Formula & Symmetry & Functional & Volume per atom [Å³/atom] & experiment \\
\hline
NiCr2Ti3P6O24 & P1 & r2SCAN+U & 12 & - \\
Y2PdPt & P21/m & r2SCAN & 22 & - \\
C15H12BrNO2S & P-1 & r2SCAN+rVV10 & 10 & - \\
BiPd6Mg5 & Cmmm & r2SCAN & 17 & - \\
MnFe3P4O16 & Pc & r2SCAN+U & 11 & - \\
Cs2TcCl4F2 & C2/m & r2SCAN+rVV10 & 26 & - \\
PaSc2K3Te6 & C2/m & r2SCAN+rVV10 & 33 & - \\
Mo10Si5P & I422 & r2SCAN & 14 & - \\
Ti4Co5Cu & P4/mmm & r2SCAN & 13 & - \\
IrTa2S6 & C2/m & r2SCAN+rVV10 & 20 & - \\
K3VP2O8 & P-3m1 & r2SCAN+U & 13 & K3VP2O8 (P21/c): volume = 14.64 Å³/atom (diffraction) \\
Ni3Mn & P63/mmc & r2SCAN & 11 & Ni3Mn (Pm-3m): volume = 11.60 Å³/atom (diffraction) \\